compound & space group & measured & functional & E$_{form}$ [eV per atom] \\
\hline
trigonal hafnium nickel phosphide HfNi$_{2}$P$_{2}$ & P$\bar{3}$m1 & - & DFT (r2SCAN) & -0.9 \\
monoclinic ordered Rb$_{0.75}$Li$_{0.25}$TlCl$_{2}$ & C2/m & - & r2SCAN+rVV10 & -1.7 \\
trigonal FeAsO$_{4}$ & P3$_{1}$21 & FeAsO4 (P21/c): formation enthalpy -899 kJ/mol (298.15 K, calorimetry) & r2SCAN+U & -1.5 \\
Sc3Mn2PtGe3 & Amm2 & - & DFT (r2SCAN) & -0.9 \\
orthorhombic calcium nickel germanide Ca$_{5}$Ni$_{17}$Ge$_{8}$ & Amm2 & - & DFT (r2SCAN) & -0.4 \\
monoclinic BiLiGe$_{2}$O$_{6}$ & C2/c & - & DFT (r2SCAN) & -1.7 \\
tetragonal Ca$_{2}$SrPN & P4/mmm & - & DFT (r2SCAN) & -1.1 \\
orthorhombic intermetallic GdY$_{2}$Cu$_{3}$In$_{3}$ & Amm2 & - & DFT (r2SCAN) & -0.5 \\
monoclinic C$_{4}$H$_{6}$N$_{11}$NaO$_{2}$ & C2/c & - & r2SCAN+rVV10 & -0.2 \\
trigonal NaSbTeO$_{6}$ & P$\bar{3}$1c & - & DFT (r2SCAN) & -1.5 \\
orthorhombic scandium silver silicide ScAgSi & Pnma & - & DFT (r2SCAN) & -0.6 \\
Ta2Rh6B & Fm-3m & - & DFT (r2SCAN) & -0.6 \\
Dy2K2Se6U & #12 & - & r2SCAN+rVV10 & -1.9 \\
monoclinic ordered HfGa$_{0.5}$Al$_{0.5}$ & P2$_{1}$/m & - & DFT (r2SCAN) & -0.5 \\
NiIr2Zn & C2/m & - & DFT (r2SCAN) & -0.1 \\
monoclinic silver arsenide Ag$_{5}$As & Cm & - & DFT (r2SCAN) & 0.1 \\
orthorhombic ordered Na$_{0.5}$Li$_{0.5}$LuF$_{4}$ & Cmcm & - & DFT (r2SCAN) & -4.0 \\
tetragonal iridium copper indium boride Ir$_{2}$CuInB & P4/mmm & - & DFT (r2SCAN) & -0.1 \\
PbN2I2 & C2/m & - & r2SCAN+rVV10 & -0.4 \\
tetragonal ordered SrSe$_{0.5}$S$_{0.5}$ & P4/mmm & - & r2SCAN+rVV10 & -2.4 \\
Rb2PbGeCl6 & P1 & - & r2SCAN+rVV10 & -1.6 \\
orthorhombic intermetallic Mn$_{2}$Pd$_{5}$Al & Pbam & - & DFT (r2SCAN) & -0.6 \\
rhombohedral ScAgSeS & R3m & - & DFT (r2SCAN) & -1.4 \\
Mg14ZnAlO16 & Pmmm & - & DFT (r2SCAN) & -2.8 \\